DFT results

Compound	Space group	System	Method	Remark	Top optical phonon [cm⁻¹]	experiment
HgPbS2	P4/mmm	-	vdW-DF2	without LO-TO splitting	157	-
In2NP	P3m1, trigonal	shear strain of +3% between the [1-100] and [0001] directions	GGA-PBE	without LO-TO splitting	467	-
CdTe	Fm-3m, cubic	cell parameters taken from MnTe	LDA	without LO-TO splitting	182	unstrained CdTe (F-43m): highest zone-centre phonon = 141 cm⁻¹ (Raman scattering)
AgAl3	P-6m2	-	r²SCAN	without LO-TO splitting	327	-
BeCdHgSe3	P3m1	-	PET-OMat-S (machine-learned potential)	without LO-TO splitting	506	-
1T-HfS2	P-3m1	+2% uniaxial strain along [1-100]	PBE+D3(BJ)	without LO-TO splitting	329	unstrained HfS2 (1T, P-3m1): highest zone-centre phonon = 337.4 cm⁻¹ (single crystal, 300 K, Raman scattering)
TiCaO3	R-3, rhombohedral	-	GGA-PBEsol	without LO-TO splitting	691	-
Cs3CuS	P63/mmc	-	GGA-PBEsol	without LO-TO splitting	222	-